| Formula | Symmetry | Case | Theory | Remark | Result | lab value |
|---|---|---|---|---|---|---|
| rutile VO2 | P42/mnm | - | DFT-LDA | - | near-Fermi-level density of states (DOS, window half-width ≈ 0.4 eV) 0.727 states/eV per atom | - |
| monoclinic AlCuCo2 (001) | C2/c | film 4.1 angstroms in thickness | GGA-PBEsol | - | specific surface energy 1.83 J m⁻² | - |
| orthorhombic iron disulfide | - | - | GGA-PBEsol | - | mean atomic volume 13.0 Å³/atom | volume 13.61 Å³/atom (diffraction) |
| TaNbAsP | Imm2 | - | PET-OMat-S (machine-learned potential) | - | shear modulus (VRH average) 100.9 GPa; VRH-averaged elastic modulus E 255.2 GPa; Poisson's ratio (Voigt–Reuss–Hill average) 0.265; longitudinal sound speed in the polycrystalline material 5.815 km/s; polycrystalline transverse sound velocity 3.289 km/s; θD^el 424.4 K | - |
| cubic AlPdLi2 (110) | F-43m | film 10.8 angstroms in thickness | GGA-PBE | - | average nearest-neighbor distance 2.565 Å; film thickness measured between the outermost atomic centers 9.046 Å; shortest interatomic distance d_min 2.494 Å | - |
| MoS2 | - | Cl substituting for S in a sheet, 7.14% Cl | DFT-LDA | doubtful | vacuum work function 4.45 eV | - |
| trigonal zinc silicon nitride | P3m1 | biaxially strained by +3.6% in the ordered crystal's own (0001) plane | DFT-LDA | - | calculated widest band gap in the vicinity of the Fermi level 0.477 eV; calculated gap between the highest occupied and lowest unoccupied levels 0.477 eV | - |
| CaCrO4 | I41/amd | (110) surface, 10.4 Å film | GGA-PBE | doubtful | specific surface energy 0.40 J m⁻² | - |
| Mg2Zn3CdO6 | Cm | - | MACE-MPA-0 (machine-learned potential) | - | shear modulus (VRH average) 34.92 GPa; VRH-averaged elastic modulus E 94.90 GPa; max. Γ phonon freq. (computed cell) 553.6 1/cm; alloy formation enthalpy from the Cm parent compounds MgZn2O3 and MgCd2O3 14.59 meV per atom | - |
| rhombohedral scandium oxide (0001) | R-3c | film 4.7 angstroms in thickness | vdW-DF2 | - | E_vac − E_VBM 4.08 eV | - |
| L11 PtCo | R-3m | (11-20) surface, 5.4 Å film | GGA-PBEsol | - | near-Fermi-level density of states (DOS, window half-width ≈ 0.2 eV) 1.312 states/eV per atom; spin polarisation near the Fermi level -73.72 %; maximum spin magnetic moment on a single atom 2.035 μB | - |
| hexagonal-diamond Ge | P63/mmc | (0001) surface, 10.0 Å film, hydrogen-capped | HSE | - | conduction band minimum below the vacuum level 3.97 eV | - |